Computed values

With PBE0, we obtain for orthorhombic cadmium sulfate (Cmcm) a theoretical widest gap near the Fermi level of 5.772 eV and a theoretical gap between filled and empty levels of 5.772 eV.

Calculations on the point defect Ga_{Cu} in hexagonal CuCNS (P6_3mc) (substituted fraction x = 1/8) with HSE yield a theoretical widest gap near the Fermi level of 3.033 eV and a theoretical gap between filled and empty levels of 3.033 eV. Experimentally, undoped CuCNS (P63mc) has a band gap of 3.6 eV.

With HSE, we obtain for Zn2GeO4 (I41/amd) a theoretical widest gap near the Fermi level of 3.409 eV and a theoretical gap between filled and empty levels of 3.409 eV. In experiments on Zn2GeO4 (R-3), the band gap is 4.4 eV (powder, diffuse reflectance).

Calculations on the point defect V_{Pb}[0] (site 2 of 4) in orthorhombic Pb4S3Se (Cmmm) (supercell of 32 atoms) with HSE yield a theoretical widest gap near the Fermi level of 0.978 eV and a theoretical gap between filled and empty levels of 0.000 eV.

Calculations on the point defect V_{Se}[0] (site 2 of 3) in trigonal CdHgSSe (P3m1) (supercell of 36 atoms) with HSE yield a theoretical widest gap near the Fermi level of 0.979 eV and a theoretical gap between filled and empty levels of 0.979 eV.

With RS-DDH, we obtain for the point defect V_{O}[0] (site 1 of 3) in double perovskite Ca2AlNbO6 (supercell of 40 atoms) a theoretical widest gap near the Fermi level of 3.599 eV and a theoretical gap between filled and empty levels of 1.977 eV.

Calculations on the point defect V_{Mn}[0] in triclinic HMnCl3 (P-1) (supercell of 30 atoms) with HISS (remark: not the ground state) yield a theoretical widest gap near the Fermi level of 2.099 eV, a theoretical gap between filled and empty levels of 0.698 eV, a net spin moment of the cell of 23 μB and a largest spin moment on one atom of 4.594 μB.

With r²SCAN, we obtain for the point defect Zr_{Sn} in perovskite strontium stannate (Pnma) (substituted fraction x = 1/8) a theoretical widest gap near the Fermi level of 3.120 eV and a theoretical gap between filled and empty levels of 3.120 eV. When undoped SrSnO3 (Pnma) is measured, the band gap is 3.93 eV.

Calculations on the point defect Pb_{Ag} in 3R-silver gallium oxide (substituted fraction x = 1/7) with mBJ yield a theoretical widest gap near the Fermi level of 1.628 eV and a theoretical gap between filled and empty levels of 0.000 eV. Experimentally, undoped AgGaO2 (α, delafossite, R-3m) has a band gap of 2.38 eV.

Calculations on Ta substituting for Mg in MgGeP2 (I-42d) (10% Ta) with r2SCANh yield a theoretical widest gap near the Fermi level of 0.611 eV, a theoretical gap between filled and empty levels of 0.000 eV, a net spin moment of the cell of 1 μB and a largest spin moment on one atom of 0.517 μB. Measurements on undoped MgGeP2 (sphalerite, F-43m) find a band gap of 2.0 eV.

Calculations on the point defect Te_{S} (site 1 of 6) in monoclinic NaNbS6 (Cc) (substituted fraction x = 1/24) with HSE yield a theoretical widest gap near the Fermi level of 2.426 eV and a theoretical gap between filled and empty levels of 2.426 eV.

With HSEsol, we obtain for the point defect Al_{B} (site 3 of 4) in trigonal Ga2B4As3Sb3 (P3m1) (substituted fraction x = 1/12) a theoretical widest gap near the Fermi level of 0.723 eV and a theoretical gap between filled and empty levels of 0.723 eV.

Calculations on rhombohedral CaB2GeO6 (R-3) with MN12-SX yield a theoretical widest gap near the Fermi level of 6.572 eV and a theoretical gap between filled and empty levels of 6.572 eV.

With HSE, we obtain for the point defect V_{Te}[0] (site 2 of 5) in monoclinic MgHg4Te5 (Cm) (supercell of 30 atoms) a theoretical widest gap near the Fermi level of 1.090 eV and a theoretical gap between filled and empty levels of 1.090 eV.

With HSE, we obtain for RbKCd2As2 (P4mm) a theoretical widest gap near the Fermi level of 0.785 eV and a theoretical gap between filled and empty levels of 0.785 eV.

With HSEsol, we obtain for the point defect Sb_{Rh} in rhombohedral MgRhF6 (R-3) (substituted fraction x = 1/4) a theoretical widest gap near the Fermi level of 2.443 eV, a theoretical gap between filled and empty levels of 0.052 eV, a net spin moment of the cell of 2 μB and a largest spin moment on one atom of 0.504 μB.